double perovskite La2ZnRhO6: calculated and measured properties

### Volume
| source | value | notes |
|---|---|---|
| r²SCAN | 12.46 Å³/atom | calculated |
| GGA-PBE | 12.8 Å³/atom | calculated |
| PET-OMat-S (machine-learned potential) | 12.79 Å³/atom | calculated |
| GGA-PBEsol | 12.24 Å³/atom | calculated |
| measured | 12.50 Å³/atom | diffraction |